Ba2CaOsO6 (space group Fm-3m), (110) surface, 11.9 Å film
functional: revPBE
computed energy gap: 0.00 eV

zirconium diphosphide (space group No. 62)
functional: SevenNet-0 (machine-learned potential)
volume per atom: 16.9 Å3/atom
measured: volume 16.69 Å³/atom (diffraction)